First-principles data

C$_{4}$H$_{4}$N$_{8}$O$_{2}$ (P2$_{1}$/c) (uniaxial [001] strain of -2.4%) was studied in r2SCAN+D3(BJ), where its V/N equals 9.8 Å^3/atom. When unstrained C4H4N8O2 (P21/c) is measured, the volume is 10.03 Å³/atom (153 K, diffraction).

tetragonal CaTiO3 (I4/mcm) (+1.5% uniaxial strain along [110]) was studied in HSE06 hybrid DFT, where its V/N equals 11.2 Å^3/atom. As measured, unstrained CaTiO3 (I4/mcm) has a volume of 11.76 Å³/atom (298 K, diffraction).

Within HSE06 hybrid DFT, Cd$_{3}$ZnS$_{2}$Te$_{2}$ (R3m) is found to have a V/N of 28.6 Å^3/atom.

W$_{3}$MoS$_{8}$ (Imm2) (at a pressure of 4 GPa) was studied in rev-vdW-DF2, where its V/N equals 16.9 Å^3/atom.

Au$_{6}$CdPb (Pmm2) was studied in PET-OMat-S (machine-learned potential) (remark: doubtful: it relaxed to a cell whose proportions differ from the given one's by over 8%), where its V/N equals 20.1 Å^3/atom.

Within MS-B86bl, CoPdNi$_{2}$Si$_{4}$ (Pm) ((001) in-plane biaxial strain of +3%) is found to have a V/N of 12.9 Å^3/atom.

Cu$_{7}$Pb (I4/mmm) was studied in MACE-MPA-0 (machine-learned potential), where its V/N equals 13.7 Å^3/atom.

RhCuAl3 (I4mm) was studied in r2SCAN meta-GGA, where its V/N equals 13.7 Å^3/atom.

Within r2SCAN meta-GGA, K2LaReN4 (I-4) is found to have a V/N of 20.1 Å^3/atom.

ZnSnP$_{14}$ (Pnma) (uniaxial [010] strain of +3%) was studied in WC, where its V/N equals 19.7 Å^3/atom.

Within r2SCAN meta-GGA, orthorhombic inverse perovskite Sr$_{3}$SiO is found to have a V/N of 25.8 Å^3/atom. Experiment gives it a volume of 25.54 Å³/atom (diffraction).

Y$_{2}$Zr$_{2}$Rh$_{3}$ (R-3m) ((0001) in-plane biaxial strain of +1%) was studied in PET-OMat-S (machine-learned potential), where its V/N equals 21.5 Å^3/atom.

Within PET-MAD-S 1.6 (machine-learned potential), Zr$_{12}$In$_{2}$BiSb (Fm-3) is found to have a V/N of 22.7 Å^3/atom.

Within GGA-PBEsol, VWGe$_{4}$ (C2/m) ((100) in-plane biaxial strain of -2.4%) is found to have a V/N of 14.1 Å^3/atom.

AuAlTi$_{2}$O$_{6}$ (P4/mmm) (at a pressure of 9 GPa) was studied in GGA-PBEsol, where its V/N equals 10.4 Å^3/atom.

Ni6CoSi7 (P4/mmm) (-1.5% biaxial strain in the (100) plane) was studied in GGA-PBEsol, where its V/N equals 10.9 Å^3/atom.